Computed values

## monoclinic Ti6Sc13RbS32 in P2/m, no. 10
PBEsol results
net spin moment: 0.00 μB/atom

## rhombohedral Tc2Ti2O11 in R-3m, no. 166
r2SCAN+rVV10 results
net spin moment: 0.00 μB/atom

## LiFeO2 in Pnma
r2SCAN+U results
net spin moment: 0.00 μB/atom

## orthorhombic TaSr2LiO5 in Imma, no. 74
HSEsol results
net spin moment: 0.00 μB/atom

## triclinic Mo2TaRuSc17O36 in P1, no. 1
r2SCAN results
remark: the magnetic order is undecided
net spin moment: 0.04 μB/atom

## sulvanite-type VCu3Se4
r2SCANh results
net spin moment: 0.00 μB/atom

## trigonal InCuCo2Hf3Sb2 in P3m1, no. 156
r2SCAN results
net spin moment: 0.00 μB/atom

## rhombohedral CdTa2C in R-3m, no. 166
r2SCAN results
net spin moment: 0.00 μB/atom

## Pd2Ta5Mo2N6 in P63/mmc
r2SCAN+rVV10 results
net spin moment: 0.00 μB/atom

## tetragonal GaCsSb2 in P4_2/mnm, no. 136
r2SCAN+rVV10 results
net spin moment: 0.00 μB/atom

## monoclinic Mg16Ge16Sb31N in P2, no. 3
HSEsol results
net spin moment: 0.00 μB/atom

## Bi2Sn2S5 in P-3m1
HSE06+D3 results
net spin moment: 0.00 μB/atom

## tetragonal AlRh2Fe7 in P4/mmm, no. 123
r2SCAN results
net spin moment: 2.02 μB/atom

## tetragonal TiZnCu2S4 in I-4, no. 82
HSE06 results
net spin moment: 0.00 μB/atom

## triclinic TeSe in P1, no. 1
r2SCAN+rVV10 results
net spin moment: 0.00 μB/atom

## monoclinic MgLi2SiTe3Se in Cm, no. 8
r2SCAN+rVV10 results
net spin moment: 0.00 μB/atom

## hexagonal BaLiP in P-6m2, no. 187
HSE06 results
net spin moment: 0.00 μB/atom

## RaHfN2 in P4/nmm
r2SCAN+rVV10 results
net spin moment: 0.00 μB/atom

## orthorhombic Ni2Fe in Immm, no. 71
r2SCAN results
net spin moment: 1.40 μB/atom
experiment: Ni2Fe (alloy, Fm-3m): saturation moment per atom = 1.444 μB (2 K, SQUID)

## rhombohedral ordered PbHf0.8Zr0.2O3 in R3c, no. 161
r2SCAN results
net spin moment: 0.00 μB/atom

## tetragonal Bi2Ti2LaNaO2 in P4/nmm, no. 129
r2SCAN+rVV10 results
net spin moment: 0.00 μB/atom

## Heusler Pd2TiSn in Fm-3m
r2SCAN results
net spin moment: 0.00 μB/atom

## YSi3 in P-6m2
r2SCAN results
net spin moment: 0.00 μB/atom

## tetragonal Cu4Ni2Cs2P5 in I4/mmm, no. 139
PBEsol results
net spin moment: 0.00 μB/atom

## cubic Be31HgTe32 in P-43m, no. 215
r2SCAN results
net spin moment: 0.00 μB/atom

## orthorhombic VCuKRbSe4 in F222, no. 22
r2SCAN results
net spin moment: 0.00 μB/atom

## tetragonal ZnLa2BaSe4S in I4/mcm, no. 140
r2SCAN+rVV10 results
net spin moment: 0.00 μB/atom

## triclinic OsHf15O32 in P1, no. 1
r2SCAN results
net spin moment: 0.00 μB/atom

## orthorhombic MnCo2N3 in Imm2, no. 44
r2SCAN results
net spin moment: 0.00 μB/atom

## monoclinic Cu2Si4O9 in P2_1/c, no. 14
r2SCAN+U+rVV10 results
net spin moment: 0.00 μB/atom

## rhombohedral Hf14MgN14Cl14 in R-3, no. 148
r2SCAN results
net spin moment: 0.00 μB/atom

## tetragonal GaNaTe2 in I-42d, no. 122
r2SCAN+rVV10 results
net spin moment: 0.00 μB/atom